Calculated properties

When GaScP2 (P3m1) is calculated with PW91, the cell volume per atom is 24 A^3/atom.

We ran PET-OMAD-S (machine-learned potential) on ordered NaSn0.5Ge0.5Cl3 (P4/mmm) (at 8 GPa) and found that its cell volume per atom is 24 A^3/atom.

We ran PBE on SnRbBr2I (P4/mmm) and found that its cell volume per atom is 43 A^3/atom.

We ran SevenNet-l3i5 (machine-learned potential) on Cd4CI4 (I4/mmm) and found that its cell volume per atom is 27 A^3/atom.

We ran PET-OMat-S (machine-learned potential) on InBN2 (R3m) (at 2 GPa) and found that its cell volume per atom is 11 A^3/atom.

When NASICON-type Ti4CaP6O24 (+0.75% uniaxial strain along [0001]) is calculated with PET-OMAD-S (machine-learned potential), the cell volume per atom is 13 A^3/atom.

When low quartz (silica) is calculated with non-SCC DFTB (tight binding), the cell volume per atom is 12 A^3/atom. Measurements on it find a volume of 12.55 Å³/atom (diffraction).

When hafnium silicate (P-3m1) is calculated with MACE-MPA-0 (machine-learned potential), the cell volume per atom is 23 A^3/atom. Experimentally, HfSiO4 (I41/amd) has a volume of 10.73 Å³/atom (diffraction).